Calculated properties

## rhombohedral GaIn<sub>3</sub>S<sub>2</sub>Se<sub>2</sub> (R3m), +1% biaxial strain in the (0001) plane
PET-OMat-S+D3(BJ) (machine-learned potential) results
lowest optical phonon at the zone centre (negative if imaginary): 23.20 cm⁻¹

## Ta8Ag (I4/mmm)
EAM (force field) results
lowest optical phonon at the zone centre (negative if imaginary): 64.96 cm⁻¹

## cubic CuGaMgPt (F-43m)
PET-OMAD-S (machine-learned potential) results
energy of formation: -0.46 eV per atom

## monoclinic In<sub>3</sub>Sc<sub>2</sub>Se<sub>6</sub>Y (C2/m)
LDA results
remark: doubtful: it includes the strain energy of another functional's geometry
energy of formation: -1.20 eV per atom

## cubic InNY<sub>3</sub> (Pm-3m), +1.5% biaxial strain in the (001) plane
BEEF-vdW results
lowest optical phonon at the zone centre (negative if imaginary): 107.8 cm⁻¹

## tetragonal F<sub>2</sub>Fe<sub>2</sub>OSe<sub>2</sub>Sr<sub>2</sub> (I4/mmm)
r²SCAN results
remark: doubtful: the run may have ended in a false, metastable or unconverged electronic or spin state
calculated band gap: 0.00 eV

## tetragonal KNa<sub>3</sub>O<sub>2</sub> (P-4m2)
GGA-PBEsol results
static permittivity: 9.5

## CaGa2O4 (Cmcm), on the lattice of CaIn2O4
r²SCAN results
mean distance to the nearest neighbour: 2.117 Å
mean distance from the Ga site to its 6 nearest neighbours: 2.150 Å

## GaAl2PAs2 (P3m1), +1.2% biaxial strain in the (0001) plane
GGA-PBEsol results
energy relative to the unstrained cell: 3.126 meV/atom
mean in-plane stress, positive in tension: 1.960 GPa

## tetragonal BeGeOs (I4mm), on the lattice of BeOsSi
GGA-PBEsol results
calculated band gap: 0.37 eV

## AgTeF6 (Fm-3m)
r²SCAN results
remark: without LO-TO splitting
top optical phonon: 462 cm⁻¹

## rhombohedral As<sub>3</sub>Ga<sub>2</sub>In<sub>2</sub>P (R3m), at 4 GPa
HSE06 results
calculated band gap: 0.85 eV

## ZnHfO3 (R-3)
HSE06 results
calculated smallest direct gap: 6.024 eV

## cubic LiNbOsSi (F-43m)
r²SCAN results
remark: without LO-TO splitting
top optical phonon: 454 cm⁻¹

## triclinic B<sub>2</sub>CdO<sub>3</sub>S<sub>3</sub>Zr (P1)
HSE06 results
transverse speed of sound in a polycrystal: 2.448 km/s
elastic Debye temperature: 310.8 K

## trigonal H<sub>2</sub>Mg<sub>2</sub>O<sub>3</sub> (P-3m1)
vdW-DF-cx results
energy of formation: -2.15 eV per atom

## monoclinic LiSScSe (Cc)
TASK results
remark: doubtful
hole mass (harmonic mean over directions): 3.495 m_e

## rhombohedral AsB<sub>2</sub>Sb (R3m)
GGA-PBEsol results
lowest optical phonon at the zone centre (negative if imaginary): 110.1 cm⁻¹
mean lattice thermal conductivity at 300 K: 288.9 W/(m K)
lattice thermal conductivity across the c axis at 300 K: 338.0 W/(m K)
lattice thermal conductivity along the c axis at 300 K: 190.6 W/(m K)
mean lattice thermal conductivity at 300 K with a single isotope of each element: 364.6 W/(m K)

## orthorhombic MoSiTi (Fmmm)
r2SCAN+SOC results
energy of formation: -0.58 eV per atom

## orthorhombic Ag<sub>2</sub>LaPt<sub>2</sub> (Fmmm)
HSE06 results
density of states within about 0.4 eV of the Fermi level: 0.304 states/eV per atom

## tetragonal Al<sub>2</sub>BInN<sub>4</sub> (P-42m), +3.6% uniaxial strain along [001], other dimensions held
DD-PBE0 results
calculated band gap: 3.29 eV

## monoclinic HfMg<sub>2</sub>O<sub>4</sub> (C2/m), -2.25% biaxial strain in the (100) plane, other dimensions held
GGA-PBEsol results
calculated smallest direct gap: 3.906 eV

## cubic Ir<sub>2</sub>Te<sub>4</sub>Zn (Fd-3m)
GGA-PBEsol results
mean electron mass: 0.29 electron masses

## cubic Ge<sub>3</sub>Sn<sub>5</sub> (P-43m)
MS2 results
density of states within about 0.2 eV of the Fermi level: 0.043 states/eV per atom

## orthorhombic CN<sub>2</sub>Ta<sub>3</sub> (Amm2)
optB88-vdW results
density of states within about 0.2 eV of the Fermi level: 0.224 states/eV per atom

## Cs2AgBiCl6 double perovskite (Fm-3m), -0.8% biaxial strain in the (001) plane
r²SCAN results
remark: without LO-TO splitting
top optical phonon: 280 cm⁻¹
expt.: unstrained Cs2AgBiCl6 (Fm-3m): highest zone-centre phonon = 280 cm⁻¹ (single crystal, Raman spectroscopy at 532 nm)

## orthorhombic Al<sub>5</sub>NP<sub>4</sub> (Imm2)
r²SCAN results
lattice constant a: 3.709 Å
lattice constant b: 18.77 Å
lattice constant c: 5.192 Å
density: 2.506 g/cm³
mean distance to the nearest neighbour: 2.186 Å

## cubic GaGd<sub>3</sub>O (Pm-3m), -3.6% uniaxial strain along [001], other dimensions held
HSE06 results
remark: not the ground state
calculated band gap: 0.00 eV

## orthorhombic AlAuGa<sub>2</sub>Ge<sub>2</sub>Sc<sub>3</sub> (Amm2)
r2SCAN+SOC results
density of states within about 0.2 eV of the Fermi level: 0.421 states/eV per atom

## rhombohedral Sn<sub>2</sub>Te<sub>3</sub> (R-3m)
r2SCAN+rVV10 results
energy of formation: -0.24 eV per atom

## hexagonal ScSi<sub>6</sub>Y<sub>2</sub> (P6/mmm)
GGA-PBEsol results
remark: without LO-TO splitting
top optical phonon: 469 cm⁻¹

## rhombohedral As<sub>3</sub>Cd<sub>2</sub>KMg<sub>2</sub> (R-3m)
SevenNet-l3i5 (machine-learned potential) results
volume: 26.6 Å³ per atom